crystal	space group	case	theory	result	experimental value
sodium lithium barium fluoride (NaLiBa₂F₆)	Fm3̄m	-	r2SCAN	clamped-ion permittivity ε∞ computed with the r2SCAN functional 2.44	-
thallium tin iodide (Tl₂SnI₄)	Pbam	-	HSE06 with spin-orbit coupling	offset of the lowest direct bandgap above the fundamental bandgap (HSE06 hybrid functional with spin–orbit interaction) 0.04 eV; SOC-induced band gap narrowing (HSE06) 0.15 eV	-
titanium oxide (TiO₂)	Pmmn	-	DD-r2SCANH	minimum direct energy gap less the fundamental gap with the dielectric-dependent hybrid DD-r²SCANH 0.04 eV	-
perovskite Ti₃AlC	-	-	r2SCAN	bulk modulus K 163 GPa	bulk modulus = 140.4 GPa (powder)
URu3C	Pm-3m	-	PBEsol	density 13.27 g/cm³; density of states at the Fermi level 1.58 per eV per atom	-
NbB2	I41/amd	-	PBEsol	isochoric thermal pressure coefficient γV at 300 K calculated with PBEsol 5.16 MPa/K	-
intermetallic PdHg₄	Im3̄m	-	r2SCAN	lowest principal value of ρe-ph at 300 K from the r2SCAN functional 25.91 μΩ·cm	-
tantalum tungsten molybdenum boride (TaW₂MoB₄)	Pmm2	-	r2SCAN	formation energy from the elements -0.5 eV atom⁻¹	-
Sr3Zn2In4P6	R-3m	-	r2SCAN	largest principal effective mass of holes 0.697 m₀; splitting between the top two valence bands at the VBM 0.52 eV; max(⟨me*⟩, ⟨mh*⟩) 0.26 m₀	-
intermetallic SrGa₂Sn₄	Amm2	-	HSE06	calculated bandgap 0.0 eV	-
SiO2	I-42d	-	r2SCAN	fractional contribution of intermode tunnelling to κph at T = 300 K from the phonon Boltzmann equation in r2SCAN 5 %; anisotropy factor κ_lat(max)/κ_lat(min) at T = 300 K from the BTE with the r2SCAN meta-GGA 1.13; lattice thermal conductivity along the least conductive direction at 300 K (BTE, r2SCAN) 10.11 W m-1 K-1; r2SCAN average phonon linewidth-to-frequency ratio at 300 K 2.4 %; max. principal κL (300 K, BTE, r2SCAN) 11.43 W m-1 K-1; κ-weighted median phonon MFP (r2SCAN, BTE, 300 K) 9.3 nm	-
CaAl₂O₄-II	-	-	HSE06, of the electrons alone, at long wavelengths	refractive index (RI) 1.646; birefringence 0.025	refractive index = 1.643 (at 589 nm, single value), size of the birefringence = 0.02 (single crystal, at 589 nm)
vanadium osmium silicide (V₂OsSi₂)	P4/mbm	-	r2SCAN	mean atomic volume 13 Å^3/atom	-
intermetallic Ca₂MgPd₂	C2/m	-	r2SCAN	density 4.48 g/cm³; energy of cohesion 3.28 eV atom⁻¹; density of states at the Fermi level 0.45 per eV per atom	-
Zn₂PoO₃Cl₂	P2₁/m	-	r2SCAN+rVV10	mean atomic volume 17 Å^3/atom	-
CaYS2	R-3m	-	r2SCAN	density 3.67 g/cm³; energy relative to competing phases 20 meV atom⁻¹; density of states at the Fermi level 0.33 per eV per atom	-
potassium copper telluride (KCuTe)	P6₃/mmc	temperature: 600, doping: 20	r2SCAN	ratio of best-axis to polycrystalline power factor (p-type) 1.51	-
sodium copper sulfide (NaCu₂S₂)	Pnnm	-	rev-vdW-DF2	mean atomic volume 18 Å^3/atom	-
potassium thallium tungsten oxide (KTlWO₄)	Pnma	-	HSE06	calculated bandgap 5.1 eV	-
As2Se3	R-3m	-	r2SCAN+rVV10	calculated Kane energy EP of the lowest direct interband transition 0.55 eV	-
GaTeI	Pnnm	-	r2SCAN	electron effective mass 0.44 m₀	-
trigonal BaSi₂	P3̄m1	-	PBEsol	electrical resistivity at 300 K 27 μΩ·cm	-
KLuTe2	R-3m	-	r2SCAN+rVV10	formation energy from the elements -1.6 eV atom⁻¹	-
ZrSb2	Pnma	-	r2SCAN, from the optical spectrum	conduction-electron plasma energy 1.88 eV	-